DFT results

In the lab, PtSi (Pnma) shows a = 5.577 Å (diffraction, on the paper's own axes). In the lab, unstrained PtSi (orthorhombic, Pnma) shows a density of 12.47 g/cm³. orthorhombic PtSi in Pnma (+2% biaxial strain in the (100) plane) was studied in PBEsol, where its lattice parameter a equals 5.476 Å, its lattice constant b equals 3.682 Å, its c-axis length equals 6.041 Å, its theoretical density equals 12.17 g/cm^3, its average nearest-neighbour interatomic distance equals 2.419 Å and its shortest Pt–neighbor distance in the first coordination shell equals 2.419 Å.
Within r2SCAN, Ba2ZrNbO6 in P4/mmm (started as P4mm) is found to have a heat of formation of -3.34 eV per atom.
Within LDA, ScB6N7 in Fmm2 (on the lattice of AlB6N7) is found to have a reciprocal of the direction-averaged inverse hole effective mass of 1.315 m0.
Experimentally, HfO2 (phase not stated) has a formation enthalpy of -1118 kJ/mol (298 K). anatase HfO2 in I41/amd was studied in LDA (remark: doubtful: it includes the strain energy of another functional's geometry), where its heat of formation equals -3.93 eV per atom.
An atomically thin sheet of WSe2 was studied in PBE, where its conduction band minimum below the vacuum level equals 3.41 eV.
Within PBE, NaAgS in I4/mmm is found to have a heat of formation of -0.63 eV per atom.
TiBiFe2O6 in R3 was studied in MACE-MPA-0 (machine-learned potential) (remark: not the ground state), where its second-order elastic constant C44 equals 21.06 GPa.
Within GFN1-xTB (tight binding), Al4NPAs2 in P-42m is found to have an incompressibility of 73 GPa.
scheelite-type CaMoO4 in I41/a (-1.5% biaxial strain in the (001) plane) was studied in PET-MAD-S 1.6 (machine-learned potential), where its energy difference ΔE with respect to the unstrained lattice equals 3.373 meV per atom and its half-trace of the in-plane stress tensor (compression negative) equals -2.865 GPa.
Within PBE+U, FeMn2Pb2O8 in P21/m is found to have a volume of 15.3 Å3/atom.
Within revPBE, Si2GeSn in P-4m2 (+2% biaxial strain in the (001) plane) is found to have an energy difference ΔE with respect to the unstrained lattice of 6.736 meV per atom and a half-trace of the in-plane stress tensor (compression negative) of 1.987 GPa.
InScAlN3 in P3m1 was studied in PET-MAD-S 1.6 (machine-learned potential), where its Hill shear modulus equals 134.1 GPa, its polycrystalline Young's modulus (Hill) equals 333.6 GPa, its second-order elastic constant C11 equals 418.1 GPa, its second-order elastic constant C12 equals 138.9 GPa, its second-order elastic constant C13 equals 94.93 GPa and its second-order elastic constant C33 equals 461.4 GPa.